Calculated properties

Formula & Space group & System & Theory & Remark & Result & observed \\
\hline
Na₃PbSb₃Te₇ & R3, #146 & - & r2SCAN+rVV10 & - & magnetic moment 0.00 μB/atom & - \\
CaGeP₂S₆ & Pc, #7 & - & r2SCAN+rVV10 & - & hydrostatic charge constant (dh) 14.5 pC/N; max. piezoelectric shear coefficient d_shear 20.2 pC/N; maximum thickness-shear electromechanical coupling coefficient k² 5.2 % & - \\
Na₂SiS₃ & Cmc2₁, #36 & - & DFT-r2SCAN & - & electronic part of the relative permittivity at the r²SCAN level 3.52 & - \\
ZrNbSe & P4/nmm, #129 & - & DFT-r2SCAN & - & mass density 7.01 g cm⁻³; E_coh 5.83 eV per atom; density of states at the Fermi level 0.577 per eV per atom & - \\
Cs₂NaAl₃F₁₂ & R3̄m, #166 & - & r2SCAN, of the electrons alone, at long wavelengths & - & optical birefringence 0.005; refractive index n 1.428 & - \\
Ba₄BiAsO & I4mm, #107 & - & DFT-r2SCAN & - & electronic part of the relative permittivity at the r²SCAN level 8.18 & - \\
cesium triiodide & Pnma, #62 & - & DFT-r2SCAN & - & formation enthalpy -0.96 eV per atom & formation enthalpy = -361.9 kJ/mol (298.15 K, National Bureau of Standards evaluation of measurements) \\
LiGeBr₃ & P1, #1 & - & r2SCAN+rVV10 & - & mass density 3.94 g cm⁻³; ΔE vs. competing phases 26 meV per atom; E_coh 3.03 eV per atom & - \\
Cs₃AgP₄O₁₂ & P1, #1 & - & DFT-r2SCAN & - & mass density 3.78 g cm⁻³; ΔE vs. competing phases 13 meV per atom; E_coh 4.88 eV per atom & - \\
Zr3TcH8 & Pm-3m & - & DFT-r2SCAN & - & mass density 6.19 g cm⁻³; ΔE vs. competing phases 43 meV per atom; E_coh 3.94 eV per atom; density of states at the Fermi level 0.36 per eV per atom & - \\
TiCuBe₂ & Fm3̄m, #225 & - & r2SCAN+rVV10 & the magnetic order is undecided & magnetic moment 0.00 μB/atom & - \\
cesium lead fluoride & P4mm, #99 & - & r2SCAN+rVV10 & - & V/N 21.9 Å^3/atom & CsPbF3 (Pm-3m): volume = 22.12 Å³/atom (diffraction) \\
Na₂GeS₃ & Cmc2₁, #36 & - & DFT-PBEsol & - & formation enthalpy -0.83 eV per atom & - \\
LiPdIn₂ & Fm3̄m, #225 & - & DFT-r2SCAN & - & 300 K resistivity of 8-nm-wide square nanowires calculated with the r²SCAN functional 20.8 μΩ cm & - \\
Rb₂SeBr₄ & P4/mmm, #123 & - & r2SCAN+rVV10 & - & magnetic moment 0.00 μB/atom & - \\
LiTlBi₂ & P4/mmm, #123 & - & r2SCAN+rVV10 & - & formation enthalpy -0.20 eV per atom & - \\
Li₂OsSi & F4̄3m, #216 & - & DFT-r2SCAN & - & V/N 12.1 Å^3/atom & - \\
MgZn₂As₂ & P3̄m1, #164 & - & r2SCAN+rVV10 & - & formation enthalpy -0.43 eV per atom & - \\
KAcSn₂O₆ & I4̄2m, #121 & - & DFT-r2SCAN & - & V/N 13.6 Å^3/atom & - \\
BiSbF₆ & Pmn2₁, #31 & - & HSE06 with spin-orbit coupling & - & overall proportion of CBM spin polarization along one axis from HSE06 100 %; HSE06 lowest direct band gap minus fundamental band gap, both including spin–orbit coupling 0.23 eV; HSE06 VBM valley splitting 0.000 meV & - \\
trisodium phosphate & Pmn2₁, #31 & - & DFT-HSE06 & - & calculated energy band gap 5.78 eV & - \\
SiPCl & P3m1 & - & r2SCAN+rVV10 & - & formation enthalpy -0.71 eV per atom & - \\
Ag3Ir(CN)6 & Cm & - & DD-r2SCANH with spin-orbit coupling & - & smallest vertical gap relative to the band gap Eg, both from DD-r2SCANH 0.07 eV & - \\
GdFeH₈ & Fm3̄m, #225 & element: H & a learned potential, harmonic, on a structure that the potential relaxed and DFT didn't & - & lowest Γ-point optical phonon frequency from a machine-learned potential (negative if imaginary) -546 1/cm; highest Γ-point phonon frequency without LO-TO splitting (machine-learning potential) 1873 1/cm; lowest vibrational wavenumber among modes that double the unit cell (machine-learned force field, negative when imaginary) -477 1/cm; most negative phonon frequency (MLIP, 0 if no imaginary modes) -546 1/cm; highest phonon frequency from a machine-learned interatomic potential 1901 1/cm & - \\